{"formula": "PbSnO3", "sg": "Amm2", "observed": "PbSnO3 (Fd-3m): volume = 15.39 Å³/atom (diffraction)", "xc": "LDA", "cell volume per atom [A^3/atom]": 13}